Simulation summary

BaPbZrSnO6 in F-43m by GGA-PBE → calculated minimum direct band gap 3.110 eV
trigonal Bi₃Te₂Se in #156 by HSE06@PBE (remark: doubtful: the gap is so narrow that the bands may be crossed or inverted) → calculated minimum direct band gap 0.102 eV
tetragonal InSc₂AlN₄ in #115, under uniaxial strain of -2.25% in the [100] direction by GGA-PBE → calculated minimum direct band gap 1.597 eV
hexagonal hafnium carbide (HfC) in #186, -1.5% (0001) biaxial strain by PBE0@PBE → calculated minimum direct band gap 2.190 eV
stannite silver zinc tin sulfide, -0.75% (110) biaxial strain by HSE06@PBE → calculated minimum direct band gap 1.207 eV
cubic sodium thioantimonate (Na₃SbS₄) in #217 by rSCAN → calculated minimum direct band gap 2.444 eV
orthorhombic Cd₄SeTe₃ in #25 by HSE06@PBE → calculated minimum direct band gap 1.274 eV
In2Al3As4Sb in R3m, +1.6% uniaxial strain along [11-20] by TPSS → calculated minimum direct band gap 0.452 eV
ideal beta-cristobalite silica, +1% biaxial strain parallel to (111), zero out-of-plane strain by PBE0@PBE → calculated minimum direct band gap 7.875 eV; vs lab value: unstrained SiO2 (P42/mnm): optical gap 8.75 eV (single crystal, 290 K, optical absorption threshold)
w-boron nitride in #186, +2% (11-20) biaxial strain by TPSS → calculated minimum direct band gap 8.245 eV; vs lab value: BN (hexagonal (h-BN), P63/mmc): smallest direct gap 6.4 eV (film, 300 K, photocurrent spectroscopy)
InHF2 in P4/mmm, -0.8% biaxial strain in the (001) plane by GGA-PBE → calculated minimum direct band gap 2.419 eV
orthorhombic arsenic sulfoiodide (AsSI) in #62, -1% (001) biaxial strain by GLLB-SC → calculated minimum direct band gap 2.486 eV
rhombohedral yttrium indium oxide (YInO₃) in #161 by HSE → calculated minimum direct band gap 4.258 eV
tetragonal Al₂PAs in #115, in the Ga₂PAs lattice by HSE06@PBE → calculated minimum direct band gap 2.087 eV
tetragonal AlInSb₂ in #115, under uniaxial strain of -0.75% in the [001] direction by HSE06@PBE → calculated minimum direct band gap 1.376 eV
tetragonal ScGaN₂ in #115, under uniaxial strain of +1.5% in the [100] direction by GW (G0W0@PBEsol) → calculated minimum direct band gap 3.682 eV
rhombohedral Al₂AsSb in #160, +2% [11-20] uniaxial strain, lateral dimensions fixed by r²SCAN → calculated minimum direct band gap 0.729 eV
2H-copper gallium oxide in #194 by PBE0 → calculated minimum direct band gap 4.265 eV; vs lab value: CuGaO2 (Pna21): band gap 1.47 eV (powder, diffuse reflectance absorption edge)
monoclinic Sc₃AlO₆ in #6, in the AlGa₃O₆ lattice by GGA-PBEsol → calculated minimum direct band gap 3.134 eV
cubic tungsten trioxide (WO₃) in #221, under uniaxial strain of -1.6% in the [001] direction by PBE0@PBE → calculated minimum direct band gap 3.830 eV; vs lab value: unstrained WO3 (P21/c): smallest direct gap 3.5 eV (direct optical gap, photoelectrochemical)
monoclinic CdZn₃Se₄ in #6 by PBE0@PBE → calculated minimum direct band gap 2.794 eV; vs lab value: CdZn3Se4 (alloy, F-43m): band gap 2.46 eV (film, 15 K, photoluminescence)
trigonal titanium dioxide (TiO₂) in #152, in the GeO₂ lattice by HSEsol → calculated minimum direct band gap 5.361 eV; vs lab value: unstrained TiO2 (anatase, I41/amd): smallest direct gap 3.5 eV
CdSn₃O₄, 2D form by WC → calculated minimum direct band gap 1.881 eV
trigonal HfSSe in #156, +1.5% (0001) biaxial strain by GGA-PBE → calculated minimum direct band gap 1.538 eV